Computed values

crystal, space group, system, theory, atomic volume [A^3/atom], measured
AgAu3O8, Amm2, -, PBE+D3(BJ), 13.5, -
Mo5Al3, "I4/mcm, no. 140", -, r2SCAN meta-GGA, 15.3, -
ordered Cs0.5Rb0.5F, "P4/mmm, no. 123", -, SevenNet-l3i5+D3(BJ) (machine-learned potential), 22.2, -
Li2CuBi, "Fm-3m, no. 225", -, DFT (PBE), 17.4, -
HfSiC2, "P63mc, no. 186", (0001) in-plane biaxial strain of +1.6%, SevenNet-0 (machine-learned potential), 13.0, -
WHfO4, "P-6m2, no. 187", -, PBE+D3(BJ), 12.4, -
TiMo, "R-3m, no. 166", -, DFT (PBE), 16.4, -
AlAs, -, (110) in-plane biaxial strain of -4.5%, PET-OMAD-S (machine-learned potential), 21.6, unstrained AlAs (F-43m): volume = 22.67 Å³/atom (diffraction)
delafossite CuInO2, "R-3m, no. 166", -, DFT (PBEsol), 13.6, volume = 13.60 Å³/atom (diffraction)
Ti, Fm-3m, -, spline MEAM (force field), 17.8, Ti (P63/mmc): volume = 17.66 Å³/atom (diffraction)
DyFePt4, "P-6m2, no. 187", -, DFT (PBEsol), 17.2, -
As3Sb, "Pm, no. 6", at a pressure of 1 GPa, DFT (PBEsol), 22.8, -